Task: estimate the HSE06 result for InZr2Mg(100) (No. 139) (8.7 Å film) (remark: doubtful: it includes the strain energy of another functional's geometry).
Answer: surface energy 1.47 J/m²

Task: estimate the MACE-MPA-0 (machine-learned potential) result for Sn substituting for Nb in fergusonite YNbO4 (C2/c) (1 in 4).
Answer: substitution energy 5.26 eV

Q: What does HSE06 give for a W atom occupying a Si lattice site (4-fold site) in Pt2Si3 (No. 194) (1 in 18) (remark: doubtful: it includes the strain energy of another functional's geometry)?
A: The substitution energy is 2.87 eV.

Task: estimate the r2SCAN+D3(BJ) result for a neutral Mg-on-Zn antisite defect (14-fold site) in Zn9Cu3Mg (No. 2) (26-atom cell).
Answer: density of states within about 0.4 eV of the Fermi level 0.267 states/eV per atom

Q: What does PBEsol give for a Zn atom occupying a Co lattice site (site 3 of 4) in Co7RuNb2Ta2 (No. 12) (1 in 21)?
A: The density of states within about 0.4 eV of the Fermi level is 1.410 states/eV per atom, the spin polarisation near the Fermi level is -1.11 % and the largest spin moment on one atom is 0.135 μB.

Task: estimate the r2SCAN+SOC result for a N atom occupying a Ge lattice site (next to 2 Ge and 2 Si) in Sn2SiGe3 (No. 25) (1 in 12).
Answer: density of states within about 0.4 eV of the Fermi level 0.184 states/eV per atom

Q: What does LDA give for WNb2Hf2C5 (No. 160)?
A: The density of states within about 0.4 eV of the Fermi level is 0.289 states/eV per atom.

Q: What does MS-PBEl give for a neutral Sn-on-Pd antisite defect in Sn4PdRhCa2 (No. 38) (32-atom cell, from the pure elements) (remark: doubtful: it includes the strain energy of another functional's geometry)?
A: The formation energy is 2.25 eV.

Q: What does PBEsol give for Hg substituting for Zn (site 2 of 2) in ZrPd5Zn4 (P4/mmm) (1 in 16)?
A: The density of states within about 0.4 eV of the Fermi level is 0.436 states/eV per atom.

Q: What does PBEsol give for PbCa2Br6 (No. 162)?
A: The volume is 33.0 Å³ per atom.

Task: estimate the mBEEF result for CdPb2Se3(10-10) (No. 164) (10.9 Å film).
Answer: electron affinity 4.11 eV

Q: What does r2SCAN give for thenardite-type Cd2SiO4(001) (11.8 Å film)?
A: The surface energy is 0.96 J/m².

Q: What does r2SCAN+rVV10 give for Ga6Ni2Co (No. 164)?
A: The density of states within about 0.4 eV of the Fermi level is 0.484 states/eV per atom.

Task: estimate the LDA result for a Cu atom occupying a Rh lattice site in PdRh2 (No. 139) (1 in 18).
Answer: density of states within about 0.4 eV of the Fermi level 1.607 states/eV per atom

Task: estimate the HSE06 result for a (110) thin film of PtFeSc2 (about 11 Å thick).
Answer: spin polarisation near the Fermi level -0.69 % and largest spin moment on one atom 2.724 μB

Task: estimate the PET-OMat-S (machine-learned potential) result for TiSn3S2Se6 (Cm) (remark: doubtful: it includes the strain energy of another functional's geometry).
Answer: formation energy -0.51 eV per atom

Task: estimate the PBEsol result for ZnAgHf(100) (No. 107) (7.6 Å film).
Answer: density of states within about 0.2 eV of the Fermi level 0.794 states/eV per atom

Q: What does HSE06 give for Sb substituting for Ge (site 4 of 4) in Si5CGe4 (P1) (1 in 12)?
A: The density of states within about 0.4 eV of the Fermi level is 0.075 states/eV per atom.

Task: estimate the PBEsol result for a Cr atom occupying a Mn lattice site in Ga2MnSe4 (No. 82) (1 in 5).
Answer: substitution energy 0.87 eV

Q: What does HSE06 give for GaAlCu2O4 (No. 10)?
A: The calculated band gap is 2.98 eV.
Experimentally, CuAl0.5Ga0.5O2 (alloy, R-3m) has a band gap of 2.84 eV (optical absorption).

Q: What does LDA give for Sr3SeTe2 (No. 12)?
A: The calculated widest gap near the Fermi level is 1.645 eV and the calculated gap between filled and empty levels is 1.645 eV.

Q: What does r2SCAN give for CdTl2GeS4(001) (No. 121) (6.5 Å film)?
A: The electron affinity is 5.51 eV.

Q: What does r2SCAN give for Nb substituting for Ta (next to 12 Cr, 3 Hf and 1 Ta) in HfTa2Cr8Al (P3m1) (1 in 6)?
A: The density of states within about 0.4 eV of the Fermi level is 0.720 states/eV per atom.

Task: estimate the PBEsol+DMFT result for the (001) surface of Ti4CrN5 (I4/mmm) (10.4 Å film) (remark: not the ground state).
Answer: calculated band gap 0.00 eV